Computed values

formula & space group & case & method & computed bandgap energy [eV] & experiment \\
\hline
LiAgF4 & P21/c & - & r2SCAN meta-GGA & 2.01 & - \\
Zr5Te4 & I4/m, #87 & - & r2SCAN meta-GGA & 0.00 & - \\
ZrVC2 & R-3m, #166 & - & MS2 & 0.00 & - \\
BAlN2 & P-4m2 & - & GW (G₀W₀@PBEsol) & 4.53 & - \\
T2-MgAl2C2 & - & (0001)-plane biaxial strain: -1.2% & GLLB-SC & 3.21 & - \\
MgSnN2 & R3m & - & HSE06 hybrid DFT & 0.59 & MgSnN2 (alloy, Fm-3m): band gap 2.3 eV \\
CsTlBr3 & Fm-3m, #225 & - & HSE06@PBE & 0.86 & - \\
SrAs2O6 & P-31m & at 4 GPa & PBE0@PBE & 6.59 & - \\
W2S3Se & P3m1, #156 & - & DFT-LDA & 0.75 & - \\
Sr2H2ClBr & P4mm, #99 & - & HSE06@PBE & 5.05 & - \\
orthorhombic dicalcium silicide & - & [100], [010] shear strain component = +1.8% & HSE06@PBE & 0.67 & unstrained Ca2Si (Pnma): band gap 0.9 eV (298 K, from conductivity slope or optical absorption edge, not stated which) \\
Ta5MoC6 & C2/m, #12 & - & DFT-LDA & 0.00 & - \\